DFT results

Task: estimate the RPBE result for GeSn [R-3m, no. 166] (remark: doubtful).
Answer: average Fermi velocity 6.902 10⁵ m/s

Task: estimate the PBE+D3(BJ) result for AuInSSe [P3m1, no. 156].
Answer: average Fermi velocity 4.079 10⁵ m/s

Task: estimate the DFT (PBEsol) result for AgAl [P-3m1] (remark: doubtful).
Answer: average Fermi velocity 6.983 10⁵ m/s

Task: estimate the PBEsol+SOC result for hexagonal close-packed lanthanum.
Answer: average Fermi velocity 3.492 10⁵ m/s

Q: What does DFT-LDA give for Cu3Au-type Au3Pd?
A: The average Fermi velocity is 8.848 10⁵ m/s.

Q: What does DFT-LDA give for MnTe2Zn [R3m, no. 160] (remark: not the ground state)?
A: The average Fermi velocity is 2.170 10⁵ m/s, the spin polarization near the Fermi level is -45.07 % and the largest single-site spin moment (m_max) is 3.993 μB.

Task: estimate the r2SCAN meta-GGA result for LiTi [P4/nmm, no. 129] (remark: doubtful).
Answer: average Fermi velocity 2.748 10⁵ m/s

Q: What does DFT (PBEsol) give for C2HfTi [P4/mmm, no. 123]?
A: The average Fermi velocity is 5.329 10⁵ m/s.

Task: estimate the WC result for B2 RuZr [Pm-3m, no. 221] (pressurized to 8 GPa) (remark: doubtful).
Answer: average Fermi velocity 6.596 10⁵ m/s

Q: What does DFT (PBE) give for Nb2W [P-3m1, no. 164] (+1% (0001) biaxial strain) (remark: doubtful)?
A: The average Fermi velocity is 4.752 10⁵ m/s.

Q: What does DFT-LDA give for Co2FeSi [Fm-3m]?
A: The average Fermi velocity is 2.103 10⁵ m/s and the largest single-site spin moment (m_max) is 2.522 μB.
As measured, Co2FeSi (Fm-3m) has an ordered moment of 2.6 μB (L2_1 full Heusler, for Fe, 300 K, XMCD at L2).

Q: What does r2SCAN meta-GGA give for α-magnesium (remark: doubtful)?
A: The average Fermi velocity is 9.251 10⁵ m/s.

Task: estimate the DFT (PBEsol) result for GaInNSb [P3m1, no. 156] (+3% (0001) biaxial strain, out-of-plane dimension fixed) (remark: doubtful).
Answer: average Fermi velocity 3.859 10⁵ m/s

Task: estimate the DFT (PBEsol) result for GeRu2Si [P4/mmm, no. 123] (-1% (110) biaxial strain) (remark: doubtful).
Answer: average Fermi velocity 7.794 10⁵ m/s

Task: estimate the PBE+SOC result for L10 AuCu [P4/mmm, no. 123] (+0.5% (001) biaxial strain) (remark: doubtful).
Answer: average Fermi velocity 9.133 10⁵ m/s

Q: What does DFT (PBEsol) give for rocksalt niobium nitride?
A: The average Fermi velocity is 9.002 10⁵ m/s, the G_Hill is 136.9 GPa, the polycrystalline Young's modulus (Hill) is 361.7 GPa, the single-crystal elastic constant C11 is 716.2 GPa, the single-crystal elastic constant C12 is 146.4 GPa and the single-crystal elastic constant C44 is 79.75 GPa.
In the lab, it shows a shear modulus of 165 GPa (Voigt average of elastic constants measured by neutron scattering), a Young's modulus of 360 GPa (cubic, 298 K), a C11 of 608 GPa (295 K, neutron scattering), a C12 of 134 GPa (295 K, neutron scattering) and a C44 of 117 GPa (295 K, neutron scattering).

Q: What does DFT (PBE) give for hcp cobalt (remark: doubtful)?
A: The average Fermi velocity is 3.490 10⁵ m/s.

Task: estimate the DFT (PBE) result for AuIn3 [Fm-3m, no. 225] (remark: doubtful).
Answer: average Fermi velocity 11.27 10⁵ m/s

Task: estimate the DFT (PBEsol) result for TiNbRu2 [Fm-3m].
Answer: average Fermi velocity 3.425 10⁵ m/s

Task: estimate the DFT (PBEsol) result for NiSc [Pm-3m, no. 221] (+1.5% (001) biaxial strain).
Answer: average Fermi velocity 6.035 10⁵ m/s, energy difference ΔE with respect to the unstrained lattice 3.800 meV/atom and average of the two in-plane principal stresses (tension taken as positive) 2.602 GPa

Q: What does DFT (PBEsol) give for InSn3 [Fm-3m, no. 225] (-0.8% uniaxial strain parallel to [111]) (remark: doubtful)?
A: The average Fermi velocity is 10.72 10⁵ m/s.

Q: What does DFT-LDA give for CoMnNbSc [P4mm, no. 99]?
A: The average Fermi velocity is 2.874 10⁵ m/s.

Task: estimate the r2SCAN+D3(BJ) result for GaInTe2 [C2/m, no. 12] (remark: doubtful).
Answer: average Fermi velocity 8.421 10⁵ m/s

Q: What does optB86b-vdW give for GeSi [P63/mmc, no. 194]?
A: The average Fermi velocity is 11.66 10⁵ m/s.

Q: What does DFT (PBE) give for CdLa2Si [Amm2, no. 38]?
A: The average Fermi velocity is 2.048 10⁵ m/s.

Task: estimate the TPSS result for dhcp gold.
Answer: average Fermi velocity 13.14 10⁵ m/s

Task: estimate the optB88-vdW result for B2 MnPd [Pm-3m, no. 221] (remark: not the ground state; doubtful).
Answer: average Fermi velocity 5.102 10⁵ m/s

Task: estimate the DFT-LDA result for B2 TiRh [Pm-3m] (remark: doubtful).
Answer: average Fermi velocity 3.005 10⁵ m/s

Task: estimate the DFT (PBEsol) result for GaIn3 [Cmmm, no. 65] (remark: doubtful).
Answer: average Fermi velocity 10.68 10⁵ m/s

Q: What does DFT (PBE) give for indium (In) [Pm-3m, no. 221] (remark: doubtful)?
A: The average Fermi velocity is 12.97 10⁵ m/s.

Task: estimate the DFT (PBE) result for AgHf3 [Pm-3m, no. 221] (remark: doubtful).
Answer: average Fermi velocity 2.271 10⁵ m/s

Task: estimate the DFT-LDA result for AlCd [Pm-3m, no. 221] (remark: doubtful).
Answer: average Fermi velocity 15.55 10⁵ m/s and ΔE (vs. Fd-3m phase) 29.25 meV/atom